According to r2SCAN+rVV10, AsTeI [C2/m] has a volume of 32.0 Å³ per atom.
At the GGA-PBEsol level, AlCe3N [Pm-3m, #221] shows a volume of 22.0 Å³ per atom.
At the r2SCAN+rVV10 level, YSrBaSbO6 [F-43m, #216] shows a volume of 14.5 Å³ per atom.
According to r2SCAN meta-GGA, LuCs3Ge3O9 [Cmcm, #63] has a volume of 19.2 Å³ per atom.
According to r2SCAN meta-GGA, Sn2CaF6 [Pnnm, #58] has a volume of 18.8 Å³ per atom. As measured, Sn2CaF6 (P-1) has a volume of 16.73 Å³/atom (diffraction).
At the HSE06 hybrid DFT level, TiInO3 [P-31m, #162] shows a volume of 15.5 Å³ per atom.
According to r2SCAN+U, CrLaF6 [R-3, #148] has a volume of 11.8 Å³ per atom.
At the HSE06 hybrid DFT level, Rb2PtS [Cmcm] shows a volume of 30.3 Å³ per atom.
At the r2SCAN+rVV10 level, Sr4OI6 [P6_3mc, #186] shows a volume of 34.8 Å³ per atom. Experiment gives it a volume of 35.77 Å³/atom (150 K, diffraction).
According to optB86b-vdW, Bi4Te2S [R-3m, #166] has a volume of 32.5 Å³ per atom.
At the r2SCAN+rVV10 level, TlSbF6 [R-3m, #166] shows a volume of 16.0 Å³ per atom.
According to r2SCAN meta-GGA, Na3LuSi2O8H2 [C2/c, #15] has a volume of 11.6 Å³ per atom.
At the r2SCAN meta-GGA level, NiMgAsH [P-6m2, #187] shows a volume of 12.1 Å³ per atom.
According to r2SCAN+rVV10, AgAuF4 [C2/m] has a volume of 14.7 Å³ per atom. When AgAuF4 (I4/mcm) is measured, the volume is 15.12 Å³/atom (diffraction).
According to r2SCAN meta-GGA, NaAs3Te2 [P-3m1, #164] has a volume of 25.4 Å³ per atom.
At the r2SCAN meta-GGA level, AgLa2SBr5 [Pm, #6] shows a volume of 29.9 Å³ per atom.
At the r2SCAN meta-GGA level, La3O2NSe [R3m] shows a volume of 20.1 Å³ per atom.
At the r2SCAN+rVV10 level, BaSnBO3F [Pm, #6] shows a volume of 16.3 Å³ per atom.
At the GGA-PBEsol level, BeLi2Si [P6_3/mmc, #194] shows a volume of 13.6 Å³ per atom.
According to GGA-PBEsol, Sn4In [Cmmm, #65] has a volume of 26.6 Å³ per atom.
At the GGA-PBEsol level, HgZr2C [P6_3/mmc, #194] shows a volume of 17.5 Å³ per atom.
According to r2SCAN+rVV10, RbGeCl3 [R3c, #161] has a volume of 29.6 Å³ per atom. In experiments on RbGeCl3 (P21/m), the volume is 30.86 Å³/atom (diffraction).
At the r2SCAN meta-GGA level, CrB-type NbB shows a volume of 11.4 Å³ per atom. Measurements on it find a volume of 11.39 Å³/atom (diffraction).
At the optB86b-vdW level, TeSe2 [C2/m] shows a volume of 27.1 Å³ per atom.
At the r2SCAN meta-GGA level, NaKSO4 [P3m1, #156] shows a volume of 13.7 Å³ per atom. When it is measured, the volume is 13.96 Å³/atom (diffraction).
At the GGA-PBEsol level, InCdYCa [F-43m, #216] shows a volume of 26.0 Å³ per atom.
At the r2SCAN meta-GGA level, W2Sr3O9 [C2/c, #15] shows a volume of 12.9 Å³ per atom.
At the optB88-vdW level, Bi2HgPo2Te2 [R-3m, #166] shows a volume of 34.5 Å³ per atom.
According to r2SCAN meta-GGA, PdMg2H6 [Fm-3m, #225] has a volume of 8.0 Å³ per atom.
According to r2SCAN meta-GGA, MoTaCsO6 [Ima2, #46] has a volume of 15.8 Å³ per atom.
At the r2SCAN meta-GGA level, Li2MnSn [Fm-3m] shows a volume of 17.1 Å³ per atom.
At the r2SCAN+rVV10 level, La3Ge2IBr2 [C2/m] shows a volume of 30.9 Å³ per atom.